Calculated properties

Cs₂ClBr in R-3m, rhombohedral; PBEsol (remark: doubtful: it includes the strain energy of another functional's geometry); ΔHf -1.94 eV/atom
Ga₂AlSb₃ in P3m1, trigonal; LDA; ΔHf -0.12 eV/atom
Ag4SeSO8 in F222; SevenNet-l3i5 (machine-learned potential); ΔHf -0.65 eV/atom
InAlO₃ in R3m, rhombohedral; WC (remark: doubtful: it includes the strain energy of another functional's geometry); ΔHf -2.32 eV/atom
NaAgO2 in C2/m; PBEsol; ΔHf -0.75 eV/atom
ZrTi₂N₃ in Immm, orthorhombic; PBEsol (remark: doubtful: it includes the strain energy of another functional's geometry); ΔHf -1.89 eV/atom
Li₃PSe₂S₂ in Fmm2, orthorhombic; PBE+D3(BJ) (remark: doubtful: it includes the strain energy of another functional's geometry); ΔHf -0.89 eV/atom
rock-salt SnAs in Fm-3m; PBE (remark: doubtful: it includes the strain energy of another functional's geometry); ΔHf -0.05 eV/atom
Sc₃Al₂N₅ in Immm, orthorhombic; LDA (remark: doubtful: it includes the strain energy of another functional's geometry); ΔHf -1.96 eV/atom
WC-type niobium(III) nitride; LDA; ΔHf -1.58 eV/atom; vs observed: NbN (hexagonal): formation enthalpy -56.8 kcal/mol, or -1.23 eV/atom
Ba₂RuSnO₆ in Fm-3m, cubic; SevenNet-0 (machine-learned potential); ΔHf -1.96 eV/atom
Fe2CoNi in P4/mmm; PBE; ΔHf 0.00 eV/atom
La3Y3Ta2O14 in Pm; PBEsol; ΔHf -3.51 eV/atom
PtNiGeSi in P4mm, tetragonal; PET-OMat-S (machine-learned potential); ΔHf -0.36 eV/atom
hexagonal Pd₂Ge in P-62m, hexagonal; AM05; ΔHf -0.60 eV/atom
SnSi3CGe3 in Amm2; r2SCAN; ΔHf 0.21 eV/atom
As₃P in Cm, monoclinic; PET-OMAD-S (machine-learned potential) (remark: doubtful: it includes the strain energy of another functional's geometry); ΔHf 0.05 eV/atom
Fe₄Te₇S in R3, rhombohedral; PET-OMat-S (machine-learned potential); ΔHf -0.13 eV/atom
GeSiO₄ in C222₁, orthorhombic; PBEsol; ΔHf -2.24 eV/atom
YSc₃In₂N₆ in Pmm2, orthorhombic; PBEsol; ΔHf -1.26 eV/atom
Pt₂GeSi in Pmn2₁, orthorhombic; PBEsol; ΔHf -0.61 eV/atom
Mn₂Fe₃ in C2/m, monoclinic; SevenNet-0 (machine-learned potential); ΔHf 0.02 eV/atom
Ti2Cr6CN3 in C2; PBE; ΔHf -0.55 eV/atom
Al2GeSiO7 in Cm; r2SCAN+D3(BJ)-ATM; ΔHf -2.80 eV/atom
NiS (nickel sulphide) in Fm-3m, cubic; PBEsol; ΔHf -0.32 eV/atom; vs observed: NiS (phase not stated): formation enthalpy -20.2 kcal/mol
Sb₂SeSTe in Pm, monoclinic; LDA (remark: doubtful: it includes the strain energy of another functional's geometry); ΔHf -0.24 eV/atom
In₂SeS in Pmn2₁, orthorhombic; PBEsol; ΔHf -0.50 eV/atom
Mg₃SbAsP₄ in P-43m, cubic; WC; ΔHf -0.10 eV/atom
InSb (indium monoantimonide); WC (remark: doubtful: it includes the strain energy of another functional's geometry); ΔHf -0.07 eV/atom; vs observed: formation enthalpy -30.5 kJ/mol (cubic, 298 K)
SnGeO₄ in Pmmm, orthorhombic; WC (remark: doubtful: it includes the strain energy of another functional's geometry); ΔHf -1.67 eV/atom
CdSO₄ (cadmium(II) sulfate) in Cmcm, orthorhombic; MACE-MPA-0 (machine-learned potential); ΔHf -1.54 eV/atom; vs observed: CdSO4 (Pmn21): formation enthalpy -933.2 kJ/mol, or -1.612 eV/atom (powder, standard thermochemical table)
Hf3SnSe3S5 in Cm; PBE+D3(BJ); ΔHf -1.24 eV/atom